L21 TiFe2Sn by DFT-r2SCAN → lowest zone-centre optic mode frequency (negative when imaginary) 239.6 cm⁻¹
MgO (space group Pm-3n) by DFT-PBEsol → lowest zone-centre optic mode frequency (negative when imaginary) 186.9 cm⁻¹, direction-averaged optical dielectric constant 2.622, long-wavelength index of refraction (isotropic average) 1.619, birefringence (n_e − n_o) 0.000 [expt.: MgO (Fm-3m): electronic permittivity = 3 (from n squared), refractive index = 1.74 (mean index)]
CoPd2Si6 (space group I4/mmm) by PET-OMat-S (machine-learned potential) → lowest zone-centre optic mode frequency (negative when imaginary) 73.80 cm⁻¹
SrMgS2 (space group R-3m), -1% [11-20] uniaxial strain by PET-MAD-S 1.6 (machine-learned potential) → lowest zone-centre optic mode frequency (negative when imaginary) 134.9 cm⁻¹
Ge3Si5 (space group Pmm2), +3% biaxial strain in the (001) plane by DFT-PBEsol → lowest zone-centre optic mode frequency (negative when imaginary) 96.12 cm⁻¹
silver aluminum ditelluride (space group P3m1) by SevenNet-0 (machine-learned potential) → lowest zone-centre optic mode frequency (negative when imaginary) 37.27 cm⁻¹
Pd2AuAgZn2 (space group P-6m2) by SevenNet-l3i5 (machine-learned potential) → lowest zone-centre optic mode frequency (negative when imaginary) -30.58 cm⁻¹
cubic cadmium difluoride, +2.4% (111) biaxial strain by DFT-PBE → lowest zone-centre optic mode frequency (negative when imaginary) 171.3 cm⁻¹, direction-averaged optical dielectric constant 2.820, long-wavelength index of refraction (isotropic average) 1.679, birefringence (n_e − n_o) 0.009 [expt.: unstrained CdF2 (Fm-3m): electronic permittivity = 2.4, refractive index = 1.56 (at 589 nm, 298 K)]